Computed values

Within HSE06@PBE, rhombohedral Zn$_3$GeO$_4$ (space group R3m) (remark: doubtful: the cell's symmetry or starting geometry may have kept it from a lower structure) is found to have a calculated width of the largest electronic gap close to E$_F$ of 0.924 eV and a calculated HOMO-LUMO energy gap ΔE$_{HL}$ of 0.924 eV.
Within DFT (PBEsol), a (100) slab of monoclinic RuNiSi$_4$ (space group C2/m) (t$_{film}$ = 18.6 Å) is found to have a surface energy of 1.42 J/m2.
Within HSE06@PBE, tetragonal ordered ZnSn$_{0.5}$Ge$_{0.5}$P$_2$ (space group I$\bar{4}$) is found to have a calculated energy gap of 1.83 eV.
Within DFT (PBE), neutral V$_{Sc}$ in cubic ScAg$_2$Al (space group Fm$\bar{3}$m) (calculated in a cell of 32 atoms) is found to have a mean density of states in a window of roughly ±0.4 eV centred on E$_F$ of 0.433 states/eV per atom.
A (11$\bar{2}$0) slab of trigonal NiAuCu$_2$In$_2$ (space group P3m1) (t$_{film}$ = 8.8 Å) was studied in DFT (PBEsol), where its electron work function equals 4.46 eV.
Within GLLB-SC, HfSnO4 (space group Cmmm) is found to have a calculated energy gap of 4.56 eV.
Within DFT (PBE), a (110) slab of monoclinic In$_2$Ge$_2$O$_7$ (t$_{film}$ = 10.6 Å) is found to have an average nearest-neighbour interatomic distance of 1.847 Å, a vertical distance between the film's topmost and bottommost nuclei of 9.926 Å and a shortest interatomic distance of 1.759 Å.
Within DFT (PBE), N$_{C}$ in orthorhombic SiC (space group Imm2) (biaxial ε$_∥$ = +2.25% on (110), doping level 1/16) (remark: doubtful) is found to have a substitution energy E$_{sub}$ of -0.20 eV.
N$_{C}$ in Nb$_2$CAs MAX phase (25% N doping) was studied in AM05, where its mean density of states in a window of roughly ±0.4 eV centred on E$_F$ equals 0.393 states/eV per atom.
Within r2SCAN meta-GGA, tetragonal ordered Na$_4$Li$_2$MnBr$_{0.5}$Cl$_{7.5}$ (space group P$\bar{4}$m2) is found to have a largest local magnetic moment (spin contribution) of 4.463 μB.
Within RPBE, neutral V$_{S}$ in tetragonal GeS$_2$ (space group I$\bar{4}$2d) (24-atom supercell, Ge-rich conditions) (remark: doubtful: it includes the strain energy of another functional's geometry) is found to have a defect formation energy of 0.67 eV.
An ultrathin sheet of 1T-TaSe$_2$ (space group P$\bar{3}$m1) (2-layer) was studied in r2SCAN meta-GGA, where its electron work function equals 4.84 eV. When TaSe2 (P63/mmc) is measured, the work function is 5.5 eV (film, 4 layers, in-situ ultraviolet photoemission).
Within SevenNet-0 (machine-learned potential), ZnHg3S2Te2 (space group P3m1) is found to have a VRH shear modulus G of 9.59 GPa, an E$_{VRH}$ of 26.63 GPa, an elastic constant C$_{11}$ of 51.44 GPa, an elastic constant C$_{12}$ of 33.62 GPa, an elastic constant C$_{13}$ of 31.15 GPa and an elastic constant C$_{33}$ of 66.00 GPa.
Within DFT-LDA, a (100) slab of orthorhombic ZrTiN (space group Pmn2$_1$) (t$_{film}$ = 4.7 Å) is found to have an average nearest-neighbour interatomic distance of 2.000 Å, a vertical distance between the film's topmost and bottommost nuclei of 3.028 Å and a shortest interatomic distance of 1.909 Å.
The (11-20) surface of PtSeTe (space group P3m1) (5.9 Å film) was studied in r2SCAN meta-GGA, where its mean density of states in a window of roughly ±0.2 eV centred on E$_F$ equals 0.384 states/eV per atom.
matlockite-type BaFCl was studied in DFT (PBE), where its atomic volume equals 23.9 Å³/atom. In the lab, it shows a volume of 23.25 Å³/atom (diffraction).
orthorhombic NbMo$_3$Se$_8$ (space group Pmm2) was studied in GFN1-xTB (tight binding), where its mean density of states in a window of roughly ±0.4 eV centred on E$_F$ equals 0.319 states/eV per atom.
The (0001) surface of trigonal Te (space group P3121) (7.9 Å film) was studied in DFT (PBE), where its calculated energy gap equals 0.00 eV. In the lab, bulk Te (P3121) shows a band gap of 0.33 eV.
Within DFT-LDA, Nb$_{Ta}$ in hexagonal TaMoS$_4$ (space group P$\bar{6}$m2) (1-in-4 replacement) (remark: doubtful) is found to have a mean density of states in a window of roughly ±0.4 eV centred on E$_F$ of 0.343 states/eV per atom.
A neutral Al vacancy in Ga3AlP3As (space group R3m) (32-atom cell) was studied in DFT (PBE), where its mean outward NN displacement Δr around the defect equals -0.072 Å and its displacement d$_{max}$ of the most displaced host atom equals 0.316 Å.
Within PBE+D3(BJ), an ultrathin sheet of monoclinic BiSb$_3$Te$_6$ (space group Pm) (2-layer) is found to have an E$_{vac}$ − E$_{CBM}$ of 4.33 eV.
A sheet of ScSbSeTe2 (space group R3m) (2 layers) was studied in DFT-LDA (remark: doubtful), where its E$_{vac}$ − E$_{CBM}$ equals 4.07 eV.
A (11$\bar{2}$0) slab of trigonal ZrTiVN$_3$ (space group P3m1) (t$_{film}$ = 4.6 Å) was studied in MACE-MPA-0 (machine-learned potential), where its surface energy equals 2.21 J/m2.
Within DFT (PBE), a (010) slab of monoclinic Ti$_3$CN$_2$ (space group C2/c) (t$_{film}$ = 13.5 Å) is found to have a calculated energy gap of 0.00 eV.